Calculated properties

Formula, Symmetry, Case, measured, Method, Remark, Result
WNi2, C2/m, -, -, r²SCAN, -, electronic density of states near the Fermi level (within about 0.2 eV) 0.816 states/eV per atom
CrNi2Al3, "P4/mmm, no. 123", -, -, PET-OMat-S (machine-learned potential), not the ground state, single-crystal elastic constant C44 118.5 GPa; highest Gamma-point phonon wavenumber of the calculated cell 356.7 1/cm; Poisson's ratio (Voigt–Reuss–Hill average) 0.286; longitudinal wave velocity of the polycrystalline aggregate 6.632 km/s; vt (polycrystal) 3.630 km/s; Debye temperature from elastic wave velocities 517.8 K
Ba3Fe2SnO9, P-3m1, -, -, PBEsol, -, maximum local spin moment 3.073 Bohr magnetons
Rb6H4ClF, C2/m, -, -, PET-MAD-S 1.6 (machine-learned potential), without LO-TO splitting, highest optical phonon frequency at Γ 714 1/cm
wurtzite ZnPo, -, -, ZnPo (F-43m): volume 31.39 Å³/atom (diffraction), r2SCAN0, -, average volume per atom 31.3 Å3/atom
AlGeNO2, Imma, -, -, SevenNet-l3i5+D3(BJ) (machine-learned potential), -, lowest zone-center optical phonon frequency (negative if imaginary) -91.11 1/cm
Ni9AlSn2, "I4/mmm, no. 139", I4/mmm order with 67% unlike pairs, -, GAM, -, electronic density of states near the Fermi level (within about 0.4 eV) 1.008 states/eV per atom; DOS spin polarization near EF -15.39 %; maximum local spin moment 0.126 Bohr magnetons
SiO2, Cc, +1.5% biaxial strain in the (001) plane, unstrained SiO2 (amorphous): band gap 8.9 eV (approximate), r2SCAN0, -, calculated energy band gap 8.41 eV
HfO2, Pbcn, +0.75% uniaxial strain along [001], "unstrained HfO2 (monoclinic, P21/c): smallest direct gap 5.61 eV (powder, 300 K, diffuse reflectance)", evGW@r2SCAN, -, "calculated direct gap Eg,dir 7.345 eV"
NaYCo4O8, "F-43m, no. 216", -1% biaxial strain in the (001) plane, -, r²SCAN, -, E_strained − E_unstrained 0.602 meV/atom; average in-plane stress (tensile positive) -0.891 GPa
C4H7BrClNS2, "Cc, no. 9", at 0.5 GPa, -, HSE06+D3, -, average volume per atom 12.8 Å3/atom
Fr2AsOF5, "I4mm, no. 107", at 3 GPa, -, PBEsol, doubtful, mh* (harmonic average over directions) 1.806 m_e